CuPt-ordered GaAlAs2 (space group R3m), (11-20) surface, 8.0 Å film
functional: r2SCAN+rVV10
ionization energy: 5.46 eV

(0001)-oriented lonsdaleite Si surface, H-capped slab of thickness 19.1 Å
functional: PBEsol
ionization energy: 4.46 eV

rock-salt TiC (space group Fm-3m, #225)
functional: LDA
density of states within about 0.4 eV of the Fermi level: 0.155 states/eV per atom
shear modulus (Hill average): 203.0 GPa
Young's modulus (Hill average): 494.2 GPa
elastic constant C11: 598.2 GPa
elastic constant C12: 137.6 GPa
elastic constant C44: 186.7 GPa
measured: shear modulus 182 GPa (isotropic average of measured elastic constants), Young's modulus 430 GPa (whisker), C11 500 GPa (cubic, single crystal, 298 K), C12 110 GPa (single crystal), C44 175 GPa

(110)-oriented half-Heusler ScAuSn surface, 11.5 Å thick
functional: HSE06
work function: 4.10 eV

triclinic Ta4Nb2CN2 (space group P1, #1)
functional: PBEsol
density: 13.20 g/cm³
mean distance to the nearest neighbour: 2.151 Å
lattice constant a: 4.911 Å
lattice constant b: 5.298 Å
lattice constant c: 5.300 Å
mean distance from N to its 6 nearest neighbours: 2.152 Å

(111)-oriented L12 Pt3Zn surface, 6.7 Å thick
functional: PBEsol
work function: 5.31 eV

monoclinic In5AlGa2Te8 (space group C2, #5)
functional: r²SCAN
volume: 31.8 Å³ per atom

InGaNAs (space group P3m1), (11-20) surface, 7.5 Å film
functional: PBEsol
mean distance to the nearest neighbour: 2.073 Å
distance between the film's outermost nuclei: 6.790 Å
shortest distance between two atoms: 1.842 Å

zinc-blende GaP (space group F-43m), (110) surface, 5.8 Å film
functional: HSE06@PBE
ionization energy: 5.81 eV
measured: ionisation energy 6.01 eV ((110) face)

VCo2Si (space group Fm-3m), (110) surface, 8.0 Å film
functional: PBE
mean distance to the nearest neighbour: 2.382 Å
distance between the film's outermost nuclei: 6.091 Å
shortest distance between two atoms: 2.301 Å

trigonal HfNbAlC (space group P-3m1, #164), V_{Al}⁰, supercell of 32 atoms
functional: r²SCAN
density of states within about 0.4 eV of the Fermi level: 0.417 states/eV per atom

(11-20)-oriented trigonal MgZn3S2Se2 surface (space group P3m1, #156), 4.0 Å thick
functional: PBEsol+D3
electron affinity: 2.87 eV

(110)-oriented B2 LuAu surface, 9.8 Å thick
functional: PET-OMat-S (machine-learned potential)
surface energy: 0.94 J/m²

Cu, (0001) film, about 8 Å thick, with Pd for the outermost Cu
functional: PBEsol
work function: 5.37 eV

(100)-oriented monoclinic CoPdSi2 surface (space group P2_1, #4), 4.6 Å thick
functional: PBEsol
work function: 4.79 eV

tetragonal Sr2TiSnO6 (space group I4/m, #87), Nb_{Ti}, 1/4 substitution
functional: PBE
lattice constant a: 5.679 Å
lattice constant c: 8.171 Å
mean distance from the doped site to its 6 nearest neighbours: 1.994 Å
change in volume per atom: 1.841 %

monoclinic SnGeO4 (space group P2, #3)
functional: MACE-MPA-0 (machine-learned potential)
formation energy: -1.65 eV per atom

trigonal ZrSeTe (space group P3m1, #156)
functional: r²SCAN
density of states within about 0.2 eV of the Fermi level: 0.184 states/eV per atom
mean Fermi velocity: 3.994 10⁵ m/s

rhombohedral BiSbTe3 (space group R3m, #160), ultrathin sheet, 1 monolayer
functional: PBEsol+D3
electron affinity: 4.38 eV

bcc Fe (space group Im-3m), (110) surface, 4.0 Å film
functional: PBE
density of states within about 0.2 eV of the Fermi level: 1.185 states/eV per atom
spin polarisation near the Fermi level: -58.84 %
largest spin moment on one atom: 2.624 μB

GdBi2O4Cl (space group P4/mmm)
functional: PBEsol
volume: 16.6 Å³ per atom
measured: volume 16.75 Å³/atom (diffraction)

(11-20)-oriented trigonal CoAgCu2Al6 surface (space group P3m1, #156), 8.3 Å thick
functional: PBEsol
mean distance to the nearest neighbour: 2.424 Å
distance between the film's outermost nuclei: 6.577 Å
shortest distance between two atoms: 2.328 Å

rhombohedral BiSbSeTe2 (space group R3m, #160)
functional: PBE+D3(BJ)
elastic constant C44: 31.72 GPa
Poisson's ratio (Hill average): 0.240

moganite (SiO2), (001) surface plane, 10.3 Å thick
functional: HSE06@PBE
ionization energy: 8.06 eV
measured: SiO2 (amorphous): ionisation energy 9.4 eV